* NiAs-type ScTe: GGA-PBEsol in-plane ρ<sub>0</sub> × λ (⊥ c) 22.46 10⁻¹⁶ Ω m², ρλ along the c-axis 12.43 10⁻¹⁶ Ω m²
* orthorhombic Fe<sub>4</sub>RuMo<sub>10</sub> in Amm2: GGA-PBE volume per atom 14.3 A^3/atom
* HfZrTiN3 in P-6m2, +0.5% biaxial strain in the (0001) plane: GGA-PBE strain component in the direction normal to (0001) -0.188 %
* rhombohedral ZnGeN<sub>2</sub> in R3m: revTPSS computed band gap 0.00 eV; vs measured: ZnGeN2 (Pna21): band gap 3.4 eV (photoluminescence)
* monoclinic PtHfS<sub>2</sub>Se<sub>2</sub> in Pm: PBE+D3(BJ) lattice constant a 5.789 Å, lattice parameter b 3.651 Å, lattice parameter c 5.945 Å, calculated density 7.872 g/cc, average nearest-neighbor distance ⟨d<sub>NN</sub>⟩ 2.479 Å, conventional unit-cell parameter β 90.86 degrees
* CuAu-ordered GaAlN2 in P-4m2: r²SCAN volume per atom 10.9 A^3/atom
* TiMoS3Se in P3m1: PBE+D3(BJ) formation energy per atom -1.05 eV/atom
* zinc-blende GaN in F-43m, +1.5% uniaxial strain along [111]: r²SCAN+D3(BJ) volume per atom 11.7 A^3/atom; vs measured: unstrained GaN (P63mc): volume 11.52 Å³/atom (diffraction)